1. murashkoite (FeP): DFT-PBE lattice constant a 5.160 Å, lattice constant b 3.049 Å, lattice constant c 5.772 Å, density 6.350 g/cm³, mean distance to the nearest neighbour 2.228 Å; vs experiment: a = 5.197, b = 3.099, c = 5.794 Å (orthorhombic MnP-type, 300 K, Pnma setting, diffraction, on the paper's own axes), density 6.07 g/cm³ (MnP type, 298 K)
2. Sr2CaTi3O9 (space group P4/mmm), under 4.5 GPa: DFT-PBEsol lattice constant a 3.850 Å, lattice constant c 11.54 Å, density 4.881 g/cm³, mean distance to the nearest neighbour 2.078 Å, shortest distance from Sr to its first shell of neighbours 2.722 Å, longest distance from Sr to its first shell of neighbours 2.744 Å